Compound & Symmetry & System & Theory & Remark & Result & experimental value \\
\hline
Zn₃CoPt₄ & Fmmm, #69 & - & r2SCAN & - & volume per atom 14.0 Å3/atom & - \\
α-ThSi2-type LaGe₂ & I4₁/amd, #141 & As_Ge, 1/20 substitution & r2SCAN & - & energy of substitution -0.35 eV & - \\
Co₅RuMoTa & Amm2, #38 & - & LDA & - & DOS within ~0.4 eV of E_F 1.013 states/eV per atom & - \\
CaHOF (1 0 0) surface & Pmn2₁, #31 & 10.6 Å slab & r2SCAN & - & E_vac − E_VBM 6.06 eV & - \\
InAu₃Mg₄ (101̄0) surface & R3̄m, #166 & 6.8 Å slab & HSE06 & doubtful: the cells may differ in a second way, such as a distortion that only some of them made, so their differences needn't come from the stated change & DOS within ~0.2 eV of E_F 0.312 states/eV per atom & - \\
Mo2N & Pmmn & neutral N vacancy, 24-atom cell & PBEsol & - & DOS within ~0.4 eV of E_F 0.537 states/eV per atom & - \\
Sn₂HfS₆ & P3̄1m, #162 & nanosheet, thickness of 2 layers & rVV10 & doubtful: the cells may differ in a second way, such as a distortion that only some of them made, so their differences needn't come from the stated change & E_vac − E_VBM 6.83 eV & - \\
L12 Sn₃U & - & - & HLE17 & not the ground state; doubtful & electron spin polarization in an energy window around E_F 78.05 %; maximum site-projected spin moment 3.128 Bohr magnetons & - \\
SnCu₂LaSb (1 1 0) surface & P4/nmm, #129 & 6.6 Å slab & HSE06 & doubtful: the cells may differ in a second way, such as a distortion that only some of them made, so their differences needn't come from the stated change & workfunction 4.18 eV & - \\
SnAlO₃ & P3̄1m, #162 & - & MACE-MPA-0+D3(BJ) (machine-learned potential) & - & elastic stiffness coefficient c11 208.7 GPa; elastic stiffness coefficient c12 87.38 GPa; elastic stiffness coefficient c13 53.33 GPa; elastic stiffness coefficient c33 135.3 GPa; elastic stiffness coefficient c44 -5.08 GPa & - \\
C14 Laves phase Ni₂U (101̄0) surface & - & 8.4 Å slab & PBEsol & - & workfunction 3.63 eV & - \\
ZnNaRbS₂ (0 0 1) surface & C2/c, #15 & 10.6 Å slab & r2SCAN+SOC & - & E_vac − E_VBM 4.61 eV & - \\
ordered ZrSnS₃.₅Se₀.₅ & P3m1, #156 & Br_S (site 5 of 7), 3.57% Br-doped & HSE06+D3(BJ) & doubtful & total spin magnetic moment of the cell 0.500 Bohr magnetons; maximum site-projected spin moment 0.070 Bohr magnetons & - \\
Mg3CdTe4 & P-4m2 & - & HSEsol & - & theoretical width of the largest electronic gap close to E_F 2.718 eV; theoretical energy of the lowest unoccupied state relative to the highest occupied state 2.718 eV & Mg3CdTe4 (alloy, F-43m): band gap 2.8 eV (film) \\
TcCl₃ & C2/m, #12 & Clᵢ (q = 0), Cl-rich environment, 32 atoms per supercell & vdW-DF-cx & doubtful: it includes the strain energy of another functional's geometry & E_form 1.34 eV & - \\
In₂ScSe₄ & R3̄m, #166 & nanosheet, 1-layer slab & BEEF-vdW & - & workfunction 4.43 eV & - \\